We ran r2SCAN on PdZnAs (F-43m) and found that its calculated energy gap is 0.00 eV.
When CoGa2Se4 (I-42m) (using the MnGa2Se4 cell parameters) is calculated with HSE06, the calculated energy gap is 2.20 eV.
When ordered ZnSe0.2Te0.8 (I-4) is calculated with HSE06, the calculated energy gap is 2.21 eV.
We ran HSE06 on Nb3Mn (Cmmm) and found that its calculated energy gap is 0.00 eV.
We ran mBJ on BaSrZnN2 (I4mm) and found that its calculated energy gap is 1.46 eV.
When Al6PAs4Sb (Pmm2) (on the lattice of Ga6PAs4Sb) is calculated with MN12-SX, the calculated energy gap is 1.68 eV.
We ran SCAN+rVV10 on Ca3Al4Zn2 (P-62m) and found that its calculated energy gap is 0.00 eV.
When Ga4Sn3GeSe4 (Cm) is calculated with HISS, the calculated energy gap is 0.00 eV.
We ran HISS on RbLiSnCl6 (P312) and found that its calculated energy gap is 5.10 eV.
We ran PBEsol on Ta5W3 (Cmmm) and found that its calculated energy gap is 0.00 eV.
We ran r2SCAN+rVV10 on HfCoNiSi3 (R3m) (at p = 4 GPa) and found that its calculated energy gap is 0.00 eV.
When RbNa2SbO4 (I-42m) (+3% biaxial strain in the (001) plane, other dimensions held) is calculated with HSE06, the calculated energy gap is 4.33 eV.
We ran HSE06 on K5LiO2Po (P4/mmm) and found that its calculated energy gap is 1.95 eV.
When Ta4CuNi2 (Cmmm) is calculated with HSE06, the calculated energy gap is 0.00 eV.
We ran optPBE-vdW on ordered Cd0.5Hg0.5BiAs (Pm) and found that its calculated energy gap is 0.00 eV.
We ran PBEsol on Hf3Pt2 (P-3m1) and found that its calculated energy gap is 0.00 eV.
When BaZrO3 (I4/mcm) is calculated with SCAN, the calculated energy gap is 3.75 eV. In experiments on BaZrO3 (cubic perovskite, Pm-3m), the band gap is 5.3 eV.
We ran HSE06 on ScGaBi2S6 (Pm) and found that its calculated energy gap is 1.76 eV.
When ScNi4Cu (F-43m) (at p = 2 GPa) is calculated with r2SCAN, the calculated energy gap is 0.00 eV.
We ran DD-RSH-CAM on S (C222_1) (-0.75% (001) biaxial strain) and found that its calculated energy gap is 3.44 eV. When unstrained S (Fddd) is measured, the band gap is 2.5 eV.
We ran mBEEF on baddeleyite-type TiO2 (P2_1/c) (under +3% shear between [100] and [010]) and found that its calculated energy gap is 2.78 eV. Experimentally, unstrained TiO2 (phase not stated) has a band gap of 3.22 eV.
When HgN2 (C2/m) is calculated with HSE06, the calculated energy gap is 0.74 eV.
When ZnS (P3m1) (under +5.4% shear between [0001] and [1-100]) is calculated with evGW0@PBEsol, the calculated energy gap is 3.41 eV. Experiment gives unstrained ZnS (zinc blende, F-43m) a band gap of 3.7 eV.
We ran AM05 on SrCa2PbTeSe3 (Pm) and found that its calculated energy gap is 2.08 eV.
We ran HSE06 on Ga5NAs4 (I-4) and found that its calculated energy gap is 1.17 eV.
We ran HSE06 on PbGe5Si2 (Pmm2) (remark: doubtful) and found that its calculated energy gap is 0.40 eV.
We ran TASK on GaAl2N3 (P4/nmm) (+2.4% (110) biaxial strain) and found that its calculated energy gap is 3.23 eV. Measurements on GaAl2N3 (alloy, P63mc) find a band gap of 4.87 eV (film, optical transmittance and reflectance).
We ran N12-SX on GaAlPAs (R3m) and found that its calculated energy gap is 2.21 eV.
When Cr3N (P6322) is calculated with PBEsol, the calculated energy gap is 0.00 eV.
We ran r2SCAN+D3(BJ)-ATM on Zn2HfO4 (C2/m) and found that its calculated energy gap is 3.34 eV.
We ran HISS on Na2Al2OSe3 (C2) and found that its calculated energy gap is 3.68 eV.
We ran revTPSS on WC-type MoN (P-6m2) (under +1.2% shear between [11-20] and [0001]) and found that its calculated energy gap is 0.00 eV. Experiment gives unstrained MoN (hexagonal, ordered, P63mc) a band gap of 0 eV (a metal, no gap).